Calculated properties

[r2SCAN meta-GGA] TaIrSi (F-43m): lattice constant a = 5.917 Å, density = 12.86 g/cm³, mean distance to the nearest neighbour = 2.562 Å
[DFT (PBEsol)] Al2 Au1 Ti1 (No. 123): elastic Debye temperature = 400.5 K
[PET-OMat-S (machine-learned potential)] Sc2 Te1 (No. 139): volume = 23 Å³ per atom
[DFT (PBEsol)] K1 Rh1 S2 (No. 164) (remark: without LO-TO splitting): top optical phonon = 325 cm⁻¹
[HSE12] B1 N1 (No. 187): calculated smallest direct gap = 6.284 eV [measured: B1 N1 (hexagonal (layered), P63/mmc): smallest direct gap = 6.42 eV (film, 300 K, photocurrent excitation spectroscopy)]
[r2SCAN meta-GGA] As2 Ga3 N1 (No. 119), biaxially strained by +1% in the (001) plane: energy relative to the unstrained cell = 1.811 meV/atom, mean in-plane stress, positive in tension = 1.554 GPa
[r2SCAN meta-GGA] As3 Ge2 Mg2 P1 (No. 5): density = 3.899 g/cm³, mean distance to the nearest neighbour = 2.427 Å, lattice constant a = 12.42 Å, lattice constant b = 5.927 Å, lattice constant c = 5.885 Å, β of the conventional cell = 117.8 °
[r2SCAN meta-GGA] HgCdS2 (Cm), on the lattice of HgZnS2 (remark: doubtful: a control may not isolate what it is meant to, or may not be quite as described): calculated band gap = 1.0 eV
[SevenNet-0 (machine-learned potential)] Ba1 Rh3 Sn2 (No. 191): elastic constant C44 = 46.05 GPa, Poisson's ratio (Hill average) = 0.325, longitudinal speed of sound in a polycrystal = 4.031 km/s, transverse speed of sound in a polycrystal = 2.054 km/s, elastic Debye temperature = 246.4 K
[r2SCAN+rVV10] Ag1 In1 Mn1 Te3 (No. 1), biaxially strained by -1.5% in the (100) plane: largest spin moment on one atom = 4.444 μB
[DFT (PBEsol)] Al5As4Sb (I-4m2): elastic constant C33 = 99.58 GPa, elastic constant C44 = 46.80 GPa, Poisson's ratio (Hill average) = 0.271, Vickers hardness (empirical estimate) = 5.526 GPa, longitudinal speed of sound in a polycrystal = 5.518 km/s, transverse speed of sound in a polycrystal = 3.091 km/s
[HSE06 hybrid DFT] CaNbOsGa (F-43m): volume = 17 Å³ per atom
[PET-OMat-S (machine-learned potential)] Bi2 Sn1 Zn1 (No. 122), -0.75% axial strain in the [001] direction: lowest optical phonon at the zone centre (negative if imaginary) = 32.17 cm⁻¹
[MS1] ilmenite-type ZnSiO3 (R-3), -2.25% uniaxial strain along [1-100]: energy relative to the unstrained cell = 4.627 meV/atom, uniaxial stress, positive in tension = -6.887 GPa
[HSE06 hybrid DFT] Au4 Cu1 Ni1 (No. 123): density of states within about 0.2 eV of the Fermi level = 0.302 states/eV per atom
[DFT (PBEsol)] Ca3 La1 Sr2 (No. 123): elastic constant C33 = 18.92 GPa, elastic constant C44 = 15.72 GPa, Poisson's ratio (Hill average) = 0.321, longitudinal speed of sound in a polycrystal = 3.084 km/s, transverse speed of sound in a polycrystal = 1.584 km/s, elastic Debye temperature = 151.0 K
[DFT-LDA] Mo1 S8 Sn1 Ti1 V1 (No. 10): net moment = 0.1 μB per atom
[DFT (PBEsol)] O2 Pb1 Sr1 (No. 59): lowest optical phonon at the zone centre (negative if imaginary) = 23.48 cm⁻¹, mean electronic relative permittivity = 5.221, long-wavelength refractive index (mean over directions) = 2.285
[HSE06 hybrid DFT] Al2 As4 B1 Ga1 (No. 160): calculated band gap = 0.9 eV
[HSE06 hybrid DFT] Ce3 Ga1 N1 (No. 221): density of states within about 0.4 eV of the Fermi level = 0.385 states/eV per atom, spin polarisation near the Fermi level = 5.23 %, largest spin moment on one atom = 0.945 μB
[GAM] Br2 I3 In1 K4 (No. 12) (remark: doubtful: it includes the strain energy of another functional's geometry): energy of formation = -1.4 eV per atom
[HSE06 hybrid DFT] Au1 Cl1 Cs2 (No. 63), biaxially strained by -1.2% in the (001) plane: lattice constant a = 4.969 Å, lattice constant b = 27.19 Å, lattice constant c = 5.101 Å, density = 4.802 g/cm³, mean distance to the nearest neighbour = 3.352 Å, shortest distance from Cs to its first shell of neighbours = 3.413 Å
[r2SCAN meta-GGA] Hf1 Ir6 Sc4 Ti1 (No. 12), biaxially strained by -1% in the (100) plane (remark: without LO-TO splitting): top optical phonon = 300 cm⁻¹
[rVV10] O3 W2 (No. 194): energy of formation = -1.2 eV per atom
[RPA@r2SCAN] Ta3W2 (I4/mmm): energy of formation = -0.1 eV per atom
[r2SCAN meta-GGA] Ge1 Ir1 Si3 V3 (No. 146), fixed Co3IrGeSi3 cell: calculated band gap = 0.0 eV
[rMS-RPBEl] Si2GeGa (Cm): energy of formation = 0.3 eV per atom
[DFT (PBEsol)] cubic perovskite RbCaH3: volume = 18 Å³ per atom [measured: volume = 18.80 Å³/atom (diffraction)]
[PBEsol+DMFT] MgTiZn (P4/nmm), on the lattice of MgHfZn: largest lasting moment of a d shell in the paramagnet = 0.276 μB, largest instantaneous moment of a d shell = 1.740 μB, mass enhancement of the quasiparticles = 1.237
[r2SCAN meta-GGA] Cd5STe4 (Imm2) (remark: doubtful): mean electronic relative permittivity = 7.256, long-wavelength refractive index (mean over directions) = 2.694
[HSE06 hybrid DFT] Al1 Cu1 Hf2 (No. 47): calculated band gap = 0.0 eV
[TASK] open-framework Si (Si24), applied [010]–[001] shear of +2.25%: calculated band gap = 0.9 eV [measured: unstrained Si (Cmcm): band gap = 1.29 eV (powder, optical absorption edge)]